DFT results

Crystal, Space group, Functional, Result, expt.
rhodium vanadate, "Cmm2, #35", HSE06, theoretical minimum direct energy gap 1.19 eV, -
MnTiO₄, "P2/c, #13", r²SCAN+U, mean atomic volume 9.7 Å³ per atom, -
K₂AgZnF₆, "P4/mmm, #123", r2SCAN, mass per unit volume 4.09 g/cm3; energy above the lowest-energy combination of other phases 17 meV per atom; cohesive energy Ec 3.55 eV/atom; DOS at the Fermi level 0.09 per eV per atom, -
vanadia, "Fdd2, #43", r2SCAN, theoretical minimum direct energy gap 3.18 eV, "V2O5 (Pmmn): smallest direct gap 2.3 eV (powder, diffuse reflectance)"